First-principles data

According to LAK, Cs2MgCdBr6 (space group P-3m1, No. 164) (m/n superlattice, m = 1, n = 1) has a theoretical band gap of 4.00 eV. At the PBE level, Cd3ZnS2Te2 (space group Pm, No. 6) (remark: doubtful: the gap is so narrow that the bands may be inverted) shows a hole mass (harmonic mean over directions) of 0.141 m_e. According to GW (G0W0@PBE), LaGaO3 (space group Pm-3m) has a theoretical band gap of 4.57 eV. As measured, LaGaO3 (orthorhombic perovskite, Pnma) has a band gap of 4.4 eV. At the PW91 level, Ag5CuIn2 (space group Pmm2, No. 25) shows a density of states within about 0.4 eV of the Fermi level of 0.323 states/eV per atom. According to PBE+D3(BJ), a 2D slab of WSeTe (parallel-stacked bilayer with Te in the hollow position) has a lattice constant a of 3.389 Å, a mean distance to the nearest neighbour of 2.603 Å, a height between the outermost atoms of 10.13 Å and a spacing of the two layers' centres of 6.621 Å. At the PBE level, NaBiTe2 (space group P3m1, No. 156) shows a volume of 42.0 Å³/atom. At the rev-vdW-DF2 level, a 2D slab of PtTe (parallel-stacked bilayer, Te on top of Te) shows a density of states within about 0.2 eV of the Fermi level of 0.559 states/eV per atom and a binding energy of the two layers of 0.346 J/m². According to r²SCAN, InI (space group Cmcm, No. 63) has a volume of 37.9 Å³/atom. Experimentally, it has a volume of 37.20 Å³/atom (diffraction).